Q: What does PET-OMat-S+D3(BJ) (machine-learned potential) give for Cu2CdSiTe4 in Ama2?
A: The bulk modulus is 54 GPa.

Q: What does r2SCAN+SOC give for CoAl2 in I4/mmm (remark: doubtful: a missing or small moment may come from starting with too little spin, or none)?
A: The density of states within about 0.2 eV of the Fermi level is 0.516 states/eV per atom.

Q: What does PBEsol+D3 give for BeHgCdS3 in Imm2?
A: The calculated smallest direct gap is 0.853 eV.

Q: What does PBEsol give for CdMg3S4 in Pmm2?
A: The formation energy is -1.2 eV per atom.

Task: estimate the r2SCAN result for Ge3SnS3Te in Amm2.
Answer: formation energy -0.1 eV per atom

Q: What does vdW-DF-cx give for BaAs2F8 in C2/m?
A: The volume is 15 Å³ per atom.

Q: What does LDA give for Cs2AlH4F in P4/mmm?
A: The calculated smallest direct gap is 2.211 eV.

Q: What does CHGNet 0.3.0 (machine-learned potential) give for AlAuB4 in P6/mmm (at a pressure of 3 GPa)?
A: The volume is 10 Å³ per atom.

Task: estimate the HSE06 result for Zr6SiSb2 in P-62m.
Answer: formation energy -0.9 eV per atom

Task: estimate the r2SCAN+D3(BJ) result for Cu2TeBr6 in R-3.
Answer: formation energy -0.5 eV per atom

Task: estimate the HSE12 result for La4WAs2Te in P2/m.
Answer: volume 31 Å³ per atom

Task: estimate the HSE06 result for Li2Ti7Nb6O30 in P3 (ε_[1-100] = -4.5%, uniaxial).
Answer: mean electron effective mass 3.03 electron masses

Task: estimate the r2SCAN result for W3Pb in Pm-3n (+1% (111) biaxial strain).
Answer: density of states within about 0.2 eV of the Fermi level 0.576 states/eV per atom, energy relative to the unstrained cell 3.108 meV/atom and mean in-plane stress, positive in tension 2.775 GPa

In the lab, C5H3Cl2HgI2N (C2/c) shows a = 30.27, b = 4.266, c = 18.671 Å (single crystal, 110 K, single-crystal X-ray diffraction, on the paper's own axes).
Q: What does r2SCAN+D3(BJ) give for C5H3Cl2HgI2N in C2/c?
A: The lattice constant a is 30.09 Å, the lattice constant b is 4.300 Å, the lattice constant c is 18.59 Å, the density is 3.672 g/cm³, the mean distance to the nearest neighbour is 1.565 Å and the β of the conventional cell is 115.1 °.

Task: estimate the r2SCAN result for Al3In3P2N3Sb in Pmm2 (+0.5% (100) biaxial strain).
Answer: longest distance from Sb to its first shell of neighbours 2.714 Å and strain normal to the (100) plane -0.464 %

Q: What does SevenNet-0+D3(BJ) (machine-learned potential) give for SrCaAg2O4 in C2/m?
A: The shear modulus (Hill average) is 33.55 GPa, the Young's modulus (Hill average) is 89.16 GPa, the highest zone-centre vibration of the computed cell is 481.2 cm⁻¹, the energy relative to the P-1 order is 18.25 meV/atom, the Poisson's ratio (Hill average) is 0.329 and the longitudinal speed of sound in a polycrystal is 4.732 km/s.